Calculated properties

When antiperovskite ZnCNi3 (on the lattice of MgCNi3) is calculated with DFT (LDA), the density of states within about 0.2 eV of the Fermi level is 0.831 states/eV per atom and the largest spin moment on one atom is 0.000 μB.

When PbHfCSn in R3m (at 1 GPa) is calculated with rSCAN, the density of states within about 0.2 eV of the Fermi level is 0.579 states/eV per atom and the mean Fermi velocity is 5.654 10⁵ m/s.

We ran LDA+SOC on ordered HfSi0.5Ge0.5 in Pmmm and found that its density of states within about 0.2 eV of the Fermi level is 0.448 states/eV per atom.

When hcp copper (at 4.5 GPa) is calculated with DFT-r2SCAN, the density of states within about 0.2 eV of the Fermi level is 0.304 states/eV per atom and the mean Fermi velocity is 10.13 10⁵ m/s.

When Na6GeS in P-6m2 (at 4 GPa) is calculated with DFT-PBEsol, the density of states within about 0.2 eV of the Fermi level is 0.256 states/eV per atom.

When AgNiCu2 in R-3m (on the lattice of CoNiCu2) is calculated with DFT (LDA), the density of states within about 0.2 eV of the Fermi level is 0.457 states/eV per atom and the mean Fermi velocity is 6.061 10⁵ m/s.

We ran DFT-PBE on FeCoMnNi in Pmmm (on the lattice of FeCoPdNi) and found that its density of states within about 0.2 eV of the Fermi level is 1.695 states/eV per atom, its spin polarisation near the Fermi level is -1.91 % and its largest spin moment on one atom is 2.566 μB.

When Bi2Sb2P3Br3 in Cm is calculated with DFT-PBEsol, the density of states within about 0.2 eV of the Fermi level is 0.285 states/eV per atom.

We ran DFT (LDA) on IrNiSi2 in P4mm and found that its density of states within about 0.2 eV of the Fermi level is 0.402 states/eV per atom and its mean Fermi velocity is 4.363 10⁵ m/s.

When Ni3Sb in Pmmn (-1% uniaxial strain along [001]) is calculated with DFT-PBE, the density of states within about 0.2 eV of the Fermi level is 0.777 states/eV per atom, the energy relative to the unstrained cell is 0.656 meV/atom and the uniaxial stress, positive in tension is -1.377 GPa.

We ran LAK on Ta2Nb4C3 in P-3m1 (-0.75% uniaxial strain along [1-100]) (remark: doubtful) and found that its density of states within about 0.2 eV of the Fermi level is 0.240 states/eV per atom.

We ran DFT-r2SCAN on Ag3Zn in Pm-3m (on the lattice of Pt3Zn) and found that its density of states within about 0.2 eV of the Fermi level is 0.244 states/eV per atom and its mean Fermi velocity is 13.15 10⁵ m/s.

When RuMo2 in P-3m1 is calculated with DFT-PBEsol, the density of states within about 0.2 eV of the Fermi level is 1.311 states/eV per atom and the mean Fermi velocity is 4.026 10⁵ m/s.

We ran AM05 on platinum in Fm-3m and found that its density of states within about 0.2 eV of the Fermi level is 1.750 states/eV per atom, its mean Fermi velocity is 4.408 10⁵ m/s, its shear modulus (Hill average) is 67.15 GPa, its Young's modulus (Hill average) is 187.2 GPa, its elastic constant C11 is 364.7 GPa and its elastic constant C12 is 257.4 GPa. In experiments on it, the shear modulus is 60.4 GPa (polycrystal), the Young's modulus is 167 GPa (293 K), the C11 is 346.7 GPa (single crystal, 300 K) and the C12 is 251 GPa (cubic, single crystal, 298 K).

When BaTi2HfO6 in R32 is calculated with DFT-PBEsol, the density of states within about 0.2 eV of the Fermi level is 0.413 states/eV per atom, the spin polarisation near the Fermi level is 36.33 % and the largest spin moment on one atom is 0.580 μB.

We ran LDA (VWN) on FeB-type titanium monosilicide in Pnma (at 6 GPa) and found that its density of states within about 0.2 eV of the Fermi level is 0.301 states/eV per atom.

We ran DFT-PBE on CaLu2CrO6 in R-3 and found that its density of states within about 0.2 eV of the Fermi level is 0.536 states/eV per atom, its spin polarisation near the Fermi level is 100 % and its largest spin moment on one atom is 1.800 μB.

When ZrVW in Imma (-0.5% biaxial strain in the (001) plane) is calculated with rev-vdW-DF2, the density of states within about 0.2 eV of the Fermi level is 1.131 states/eV per atom, the energy relative to the unstrained cell is 0.515 meV/atom and the mean in-plane stress, positive in tension is -1.066 GPa.

When PtNiSi2 in Pmn2_1 (-1% uniaxial strain along [100]) is calculated with DFT-PBEsol, the density of states within about 0.2 eV of the Fermi level is 0.289 states/eV per atom, the energy relative to the unstrained cell is 0.588 meV/atom and the uniaxial stress, positive in tension is -1.270 GPa.

When IrSTe in Cm is calculated with DFT-PBEsol, the density of states within about 0.2 eV of the Fermi level is 0.252 states/eV per atom.

We ran DFT (LDA) on Si3Ge2 in R-3m and found that its density of states within about 0.2 eV of the Fermi level is 0.413 states/eV per atom.

When LaNiSi in I4_1md (-4.5% biaxial strain in the (001) plane) is calculated with DFT-r2SCAN, the density of states within about 0.2 eV of the Fermi level is 0.730 states/eV per atom, the energy relative to the unstrained cell is 40.43 meV/atom and the mean in-plane stress, positive in tension is -6.597 GPa.

We ran RPBE on beta-cobalt and found that its density of states within about 0.2 eV of the Fermi level is 1.092 states/eV per atom, its mean Fermi velocity is 3.970 10⁵ m/s, its spin polarisation near the Fermi level is -73.20 % and its largest spin moment on one atom is 1.684 μB. Measurements on Co (cubic close-packed (fcc), nanocrystalline, Fm-3m) find an ordered moment of 1.8 μB (film, 21.6 nm, for Co, 300 K, SQUID magnetometry).

When HfTaC2 in P4/mmm (at 10 GPa) is calculated with DFT-PBE, the density of states within about 0.2 eV of the Fermi level is 0.265 states/eV per atom.